{"formula": "cubic perovskite lead metastannate", "measured": "PbSnO3 (Fd-3m): band gap = 2.8 eV (powder, UV-vis diffuse reflectance)", "xc": "GW (G0W0@PBE)", "theoretical electronic band gap [eV]": 2.6}
{"formula": "In3Ag5Sb4", "sg": "#25", "case": "+0.8% biaxial strain in the (001) plane", "xc": "revPBE", "N(E) within ~0.4 eV of EF [states/eV per atom]": 0.368}